First-principles data

Li₂GeTe₃ [Imm2, no. 44] was studied in r²SCAN, where its volume per atom equals 30 A^3/atom. Within GGA-PBEsol, W₃Mo₃Ge₂ [R3̄, no. 148] (superlattice with 2/2 periodicity) is found to have a volume per atom of 15 A^3/atom. Within GGA-PBEsol, wurtzite AlN [P6₃mc, no. 186] is found to have a volume per atom of 10 A^3/atom. As measured, it has a volume of 10.43 Å³/atom (diffraction). Cu₂NiLa [R3m, no. 160] was studied in GGA-PBEsol, where its volume per atom equals 17 A^3/atom. BiCu₂Ba₂As [P3̄m1, no. 164] (superlattice with 2/2 periodicity) was studied in GGA-PBEsol, where its volume per atom equals 27 A^3/atom. Within rVV10, TaYS₄ [P2/m, no. 10] is found to have a volume per atom of 23 A^3/atom. Cd₂Hg₂S₂TeSe [R3m, no. 160] (superlattice with 2/2 periodicity) was studied in GGA-PBEsol, where its volume per atom equals 28 A^3/atom. Within r²SCAN, YOs2 [Fd-3m] is found to have a volume per atom of 18 A^3/atom.